Calculated properties

HSE06 run on NiSi₂Y (Amm2, No. 38) finished: calculated energy gap = 0.00 eV
r2SCAN run on KRbS (P4/nmm, No. 129) finished: volume = 33.6 Å3/atom
rSCAN run on NaPRb₂ (P6₃/mmc, No. 194), +0.75% biaxial strain in the (0001) plane finished: strain energy per atom = 0.280 meV atom⁻¹, direction-averaged in-plane stress σip (positive for tension) = 0.259 GPa
r2SCAN run on MoNb₆Rh (Cmmm, No. 65) finished: volume = 17.0 Å3/atom
N12-SX run on TlInSeCl6 (I-4) finished: calculated minimum direct energy gap = 3.216 eV
r2SCAN run on AsLa₂NbO₈ (I4̄m2, No. 119), +1% biaxial strain in the (100) plane finished: static εr = 12.0
LDA run on AgPbBr3 (Pm), -1.2% biaxial strain in the (001) plane finished: calculated minimum direct energy gap = 1.986 eV
HSE06 run on Li4HF3 (Pm-3m), +0.75% shear strain between [110] and [001] finished: calculated energy gap = 8.60 eV
PET-OMAD-S (machine-learned potential) run on AlCu (Pmmn, No. 59) finished: volume = 13.2 Å3/atom; vs measured: AlCu (C2/m): volume = 14.03 Å³/atom (diffraction)
optB88-vdW run on Ag₃Se₄V (P4̄3m, No. 215) finished: harmonic mean of the directional hole effective masses = 0.649 m0
PBEsol run on ordered AlAs₀.₂Sb₀.₈ (Cm, No. 8) finished: bulk modulus B0 = 57 GPa
WC+SOC run on L12 Pt3Ag (Pm-3m) finished: ⟨vF⟩ = 3.621 10⁵ m/s
rVV10 run on Al₂N (R3̄m, No. 166) (remark: without LO-TO splitting) finished: top zone-centre optical mode = 571 cm⁻¹
B3LYP run on B3 MgTe finished: calculated energy gap = 3.72 eV; vs measured: band gap = 3.6 eV
r²SCAN+D3(BJ) run on Cl₃HgLi (C2/m, No. 12) (remark: without LO-TO splitting) finished: top zone-centre optical mode = 318 cm⁻¹
PBEsol+DMFT run on Hf₂Nb₂Zn (I4/mmm, No. 139) finished: maximum dynamically screened moment of a d shell in the paramagnetic state = 0.109 μ_B, highest instantaneous on-site magnetic moment of the d electrons = 1.739 μ_B, mass enhancement m*/m = 1.053